Cu1 In2 Ni5 in R-3m; DFT-PBEsol; electronic density of states near the Fermi level (within about 0.4 eV): 0.822 states/eV per atom
CoNiAlSi2 in P2/c, 2 + 2 superlattice; SevenNet-l3i5 (machine-learned potential); bulk modulus B: 136 GPa
Ba2 Nb1 O6 Zr1 in P4/mmm, superlattice, 1/1 stacking; PBEsol+DMFT; long-time d-shell moment in the paramagnet (maximum over sites): 0.358 Bohr magnetons; largest instantaneous d-shell magnetic moment: 1.471 Bohr magnetons; QP mass enhancement: 1.353
Au1 In3 Pt1 in P2/m, superlattice, 1/1 stacking; PET-MAD-S 1.6 (machine-learned potential); GH: 20.65 GPa; isotropic Young's modulus in the Voigt–Reuss–Hill (VRH) scheme: 56.84 GPa; isotropic Poisson ratio (VRH): 0.376; longitudinal sound speed in the polycrystalline material: 3.010 km s⁻¹; vt (polycrystal): 1.341 km s⁻¹; Debye temperature ΘD from the average sound velocity: 162.5 K
C1 Nb2 Si1 in P6_3/mmc; BEEF-vdW; cell volume per atom: 14.0 Å3/atom
BaAuGa in Pnma; PET-MAD-S 1.6 (machine-learned potential); bulk modulus B: 44 GPa
C2 Nb1 W1 in Pmc2_1, superlattice, 2/2 stacking; DFT-r2SCAN; electronic density of states near the Fermi level (within about 0.4 eV): 0.533 states/eV per atom
Bi2 Cu1 Fe3 Sb2 Te4 in Pm, superlattice, 1/1 stacking; SevenNet-0 (machine-learned potential) (remark: not the ground state; doubtful: it relaxed to a cell whose proportions differ from the given one's by over 8%); bulk modulus B: 29 GPa
Cd5 Se2 Te4 Zn1 in P3m1; DFT-r2SCAN; cell volume per atom: 32.0 Å3/atom
Co4 Fe2 Si1 Zn1 in P4/mmm, superlattice, 1/1 stacking; r2SCAN-L (remark: doubtful: it includes the strain energy of another functional's geometry); heat of formation: -0.24 eV atom⁻¹
alpha-cristobalite GeO2 in P4_12_12; PET-OMat-S+D3(BJ) (machine-learned potential); cell volume per atom: 14.6 Å3/atom; vs experiment: GeO2 (P42/mnm): volume = 9.26 Å³/atom (diffraction)
Ti2Al3Pt3 in R-3m, 1 + 1 superlattice; EAM (force field); cell volume per atom: 15.8 Å3/atom
Pb1 Sn1 Ti6 in F4_132, superlattice, 2/2 stacking; r2SCAN+rVV10; electronic density of states near the Fermi level (within about 0.4 eV): 1.303 states/eV per atom
orthorhombic SiS2; HSE06+D3; bulk modulus B: 13 GPa
Al2 Mg4 Ni1 Pd1 in P-6m2, superlattice, 1/1 stacking; MACE-MPA-0 (machine-learned potential); Debye temperature ΘD from the average sound velocity: 427.8 K
Au2 Cd4 Pd1 in P-4m2; DFT-PBEsol; heat of formation: -0.14 eV atom⁻¹